With WC, we obtain for ordered In0.75Ga0.25As (No. 160) an E_f of -0.22 eV atom⁻¹.
With r²SCAN, we obtain for NiSeO3F (No. 14) a net magnetization of 0.17 Bohr magnetons per atom.
With LAK, we obtain for TiHf2NbSi4 (No. 47) (sheared by +3.6% between the [010] and [001] axes) a density of states within about 0.2 eV of the Fermi energy of 0.478 states/eV per atom.
Calculations on InScAl2N4 (No. 166) with GGA-PBEsol yield an E_f of -1.08 eV atom⁻¹.
Calculations on ordered Hf0.75Zr0.25O2 (No. 47) with GGA-PBEsol yield a ρ of 9.836 g/cm³, an average distance from each atom to its closest neighbor of 2.175 Å, a unit-cell parameter a of 3.558 Å, a unit-cell parameter b of 5.032 Å, a c-axis length of 7.116 Å and a mean bond length between the Zr site and its 8 nearest neighbours of 2.190 Å.
With GGA-PBE, we obtain for LaScSi2O7 (No. 5) a ρ of 4.068 g/cm³, an average distance from each atom to its closest neighbor of 1.748 Å, a unit-cell parameter a of 6.971 Å, a unit-cell parameter b of 8.887 Å, a c-axis length of 4.718 Å and an interaxial angle β in the conventional cell of 100.5 °.
With PBE0, we obtain for ordered Ge0.5Si0.5O2 (No. 20) a calculated lowest direct band-gap energy E_dir of 7.145 eV.
Calculations on high-temperature clinoenstatite (MgSiO3) (C2/c) (+2% uniaxial strain along [010], other dimensions held) with GGA-PBEsol yield an electron effective mass m* of 0.42 m0.
Calculations on NiAs-type NiBi with r2SCAN+rVV10 yield a density of states within about 0.2 eV of the Fermi energy of 0.593 states/eV per atom and an average Fermi velocity of 6.339 10⁵ m/s.
With HSE06@PBE, we obtain for InAl2N3 (No. 71) (in the unit cell of GaAl2N3) a calculated energy gap of 4.44 eV.
With PET-MAD-S 1.6 (machine-learned potential), we obtain for NbVO5 (Cm) (-3.6% biaxial strain in the (001) plane) an elastic strain energy of 28.26 meV per atom and an average in-plane stress (σ_xx + σ_yy)/2 (tensile > 0) of -8.689 GPa.
Calculations on Cd2OTe (P3m1) (at 4 GPa) with GGA-PBE yield a unit-cell parameter a of 3.942 Å, a c-axis length of 7.002 Å, a ρ of 6.492 g/cm³, an average distance from each atom to its closest neighbor of 2.350 Å, a shortest Te nearest-neighbour distance of 2.755 Å and a longest Te–neighbour distance in the first coordination sphere of 2.837 Å.
Calculations on GeSi2N4 (Pm) (+2.4% biaxial strain in the (001) plane, other dimensions held) with GFN1-xTB (tight binding) yield a calculated energy gap of 3.24 eV.
With RPBE, we obtain for Sc2O2Te (No. 139) a C33 of 132.9 GPa, a C44 of 14.97 GPa, a Poisson's ratio (Hill) of 0.304, a v_L (polycrystal) of 5.224 km s⁻¹, a v_t (polycrystal) of 2.773 km s⁻¹ and a Debye temperature Θ_D from the average sound velocity of 358.6 K.
With GGA-PBEsol, we obtain for FeCoO2 (No. 156) (+0.75% uniaxial strain parallel to [0001]) (remark: doubtful) a ⟨ε_⊥⟩ of -0.296 %.
Calculations on rutile GeO2 (P42/mnm) with GGA-PBE (remark: doubtful) yield an energy relative to the C2/c phase of -20.06 meV per atom.
With EAM (force field), we obtain for AgCuAl (No. 156) a wavenumber of the lowest-lying optical phonon at the Brillouin zone centre (negative if imaginary) of 77.65 cm⁻¹.
With Stillinger-Weber (force field), we obtain for zinc-blende ZnS (+1.5% (110) biaxial strain) an elastic strain energy of 2.619 meV per atom and an average in-plane stress (σ_xx + σ_yy)/2 (tensile > 0) of 1.419 GPa.
Calculations on Ga3PAs2 (No. 36) with GGA-PBEsol yield a calculated lowest direct band-gap energy E_dir of 0.846 eV.
Calculations on BAlN2 (No. 115) with HSE03 yield a calculated lowest direct band-gap energy E_dir of 4.145 eV.
In experiments on unstrained MnPtGa (Ni2In type, P63/mmc), the saturation moment per atom is 1.05 μB (powder, magnetometry). Calculations on MnPtGa (No. 194) (biaxially strained by -2.4% in the (0001) plane, cell otherwise fixed) with optB86b-vdW yield a net magnetization of 1.09 Bohr magnetons per atom.
Calculations on Sn2GeSeTe2 (No. 156) (sheared by +4.5% between the [1-100] and [0001] axes) with MACE-MPA-0 (machine-learned potential) yield an elastic strain energy of 2.798 meV per atom and a tangential stress of 0.692 GPa.
Calculations on TiFeH2 (No. 65) (-1.6% (001) biaxial strain) with GGA-PBE yield a density of states within about 0.2 eV of the Fermi energy of 0.680 states/eV per atom, a largest local spin magnetic moment μ_spin of 0.000 μ_B, an elastic strain energy of 3.255 meV per atom and an average in-plane stress (σ_xx + σ_yy)/2 (tensile > 0) of -5.310 GPa.
With PBE0@PBE, we obtain for Sn3GeS8 (P2/m) a calculated lowest direct band-gap energy E_dir of 2.476 eV.
Calculations on WMo3SeTe7 (No. 6) with MS2 (remark: doubtful: it includes the strain energy of another functional's geometry) yield an E_f of -0.29 eV atom⁻¹.
Calculations on WSiC2 (No. 186) (-2% (11-20) biaxial strain) with GGA-PBE yield a density of states within about 0.2 eV of the Fermi energy of 0.444 states/eV per atom.
Calculations on Y2Ga3Al2N7 (R3m) with PET-OMAD-S+D3(BJ) (machine-learned potential) (remark: without LO-TO splitting) yield a highest Γ-point phonon frequency of 708 cm⁻¹.
Calculations on wurtzite SiGe (P63mc) (-3.6% uniaxial strain along [0001], other dimensions held) with GGA-PBE yield a wavenumber of the lowest-lying optical phonon at the Brillouin zone centre (negative if imaginary) of 52.30 cm⁻¹.
With HSE, we obtain for PbGe2SiO8 (No. 156) a calculated lowest direct band-gap energy E_dir of 3.022 eV.
Calculations on Zr4Co4BiSb3 (No. 215) with RPBE yield a calculated energy gap of 1.03 eV.
Calculations on PbGe (F-43m) with AM05 yield a density of states within about 0.2 eV of the Fermi energy of 0.191 states/eV per atom and an average Fermi velocity of 7.921 10⁵ m/s.
Calculations on NaCo4Sb12 (Im-3) with r²SCAN yield an average volume per atom of 22.3 A^3/atom.